DFT results

* cubic perovskite BaMoO3 [No. 221]: DFT (r2SCAN) density of electronic states g(E) within roughly 0.4 eV on either side of the Fermi level 0.385 states/eV per atom
* hexagonal cadmium telluride, (11-20) facet, slab thickness = 11.7 Å: BLYP ionisation energy 5.13 eV [observed: CdTe (phase not stated): ionisation energy = 5.78 eV (photothreshold)]
* Hf2Ta3 [No. 12]: MS2 (remark: doubtful: it includes the strain energy of another functional's geometry) formation energy 0.12 eV atom⁻¹
* Ag2NiSn [No. 31]: DFT (PBEsol) lowest optical-branch frequency at the BZ center (negative for an imaginary mode) 69.78 1/cm
* NbW2MoS8 [P3m1]: DFT (PBE) (remark: doubtful) density of electronic states g(E) within roughly 0.4 eV on either side of the Fermi level 0.184 states/eV per atom
* Ge3Si3N8 [C2], O substituting for N (site 2 of 4), 1 in 16: LAK net spin magnetic moment per cell 1 Bohr magnetons, maximum local spin moment 0.376 Bohr magnetons
* Ba2Li2CS [No. 187]: DFT (r2SCAN) formation energy -0.54 eV atom⁻¹
* C11b Cr2Al, (100) facet, slab thickness = 8.9 Å: DFT (PBE) (remark: doubtful) WF 3.94 eV
* Nb3Mo4 [No. 12], (001) facet, slab thickness = 14.2 Å: r2SCAN+rVV10 density of electronic states g(E) within roughly 0.2 eV on either side of the Fermi level 0.745 states/eV per atom
* NiPt [No. 187], (11-20) facet, slab thickness = 6.8 Å: MEAM (force field) specific surface energy 2.01 J m⁻²
* PtTe [No. 166], substitutional antimony impurity at the tellurium site, 7.14% Sb doping: DFT (PBE) density of electronic states g(E) within roughly 0.4 eV on either side of the Fermi level 0.457 states/eV per atom
* wurtzite silicon carbide, (10-10) facet, 10.7 Å thick hydrogen-passivated film: DFT (PBEsol) surface energy γ relative to the bulk crystal and gas-phase H2 0.015 J m⁻²
* YCBr [No. 12], nanosheet, number of layers: 1: PBE+D3(BJ) mean nearest-neighbour distance 2.176 Å, vertical distance between the top and bottom atoms 6.696 Å, lattice parameter a 3.756 Å, cell length b 6.908 Å
* LuN [Fm-3m], (001) surface, 9.5 Å film: DFT (LDA) (remark: doubtful: it includes the strain energy of another functional's geometry) specific surface energy 1.47 J m⁻²
* Zr2WTiSe8 [No. 12], nanosheet, 2-layer slab: DFT (LDA) WF 5.44 eV
* YLiSi [No. 189]: PET-OMAD-S (machine-learned potential) volume per atom 19.4 Å3/atom
* NiIr3 [No. 221]: DFT (PBEsol) formation energy 0.10 eV atom⁻¹
* K2Pb3P [No. 166]: r2SCAN+rVV10 (remark: doubtful: it includes the strain energy of another functional's geometry) formation energy -0.20 eV atom⁻¹
* LiC [Immm], B substituting for C, 1 in 16: DFT (PBEsol) ΔE_sub 2.47 eV
* AgCu2Sn [No. 40], (100) facet, slab thickness = 6.7 Å: DFT (PBE) mean nearest-neighbour distance 2.685 Å, extent of the slab's atomic coordinates along the surface normal 4.818 Å, shortest interatomic distance d_min 2.589 Å
* W2MoSi6 [No. 69], (110) facet, slab thickness = 5.9 Å: DFT (PBE) mean nearest-neighbour distance 2.433 Å, extent of the slab's atomic coordinates along the surface normal 5.481 Å, shortest interatomic distance d_min 2.328 Å
* ordered W0.25Mo0.75C [No. 44], (100) facet, slab thickness = 4.3 Å: DFT (r2SCAN) density of electronic states g(E) within roughly 0.2 eV on either side of the Fermi level 0.612 states/eV per atom
* lanthanum tantalate (LaTaO4) [No. 12], (001) facet, slab thickness = 14.2 Å: revPBE ionisation energy 6.01 eV
* VMnB2 [Amm2]: DFT (r2SCAN) density of electronic states g(E) within roughly 0.2 eV on either side of the Fermi level 0.352 states/eV per atom, average electron speed at the Fermi level 3.167 10⁵ m/s, spin polarization near the Fermi level 25.49 %, maximum local spin moment 2.404 Bohr magnetons
* Cu2AlGaS4 [No. 82], neutral copper antisite on the aluminum site, pure-element reservoirs, 32-atom supercell: DFT (PBE) E_form 2.31 eV
* rutile germania [No. 136], (100) facet, slab thickness = 8.8 Å: TPSS calculated bandgap energy 2.59 eV [observed: bulk GeO2 (rutile, P42/mnm): band gap = 4.6 eV (single crystal, spectroscopic ellipsometry)]
* ordered AlP0.4As0.6 [No. 8], (010) facet, slab thickness = 4.0 Å: revPBE+D3(BJ) calculated bandgap energy 2.06 eV
* zirconium triselenide (ZrSe3) [No. 11]: DFT (LDA) density of electronic states g(E) within roughly 0.4 eV on either side of the Fermi level 0.149 states/eV per atom
* W3S4Se2 [No. 8]: PBE+D3(BJ) formation energy -0.82 eV atom⁻¹
* D019 ZrNi3 [P63/mmc], neutral Zr vacancy, 24-atom cell, Ni-rich: DFT (LDA) (remark: doubtful: it includes the strain energy of another functional's geometry) E_form 3.90 eV
* ScGe2NbO8 [No. 82], substitutional antimony impurity at the germanium site (site 1 of 2), substitution level 1/4: r2SCAN+D3(BJ) (remark: doubtful: the moment doesn't fit the electron count, so bands are partly filled on this k-mesh) net spin magnetic moment per cell 0.894 Bohr magnetons, maximum local spin moment 0.119 Bohr magnetons
* Sn3Ge5S4Se4 [Pm]: rev-vdW-DF2 (remark: doubtful: differences from other cells or methods may come from unequal k-meshes, smearings or other settings) hole effective mass m_h* harmonically averaged over directions 0.344 m₀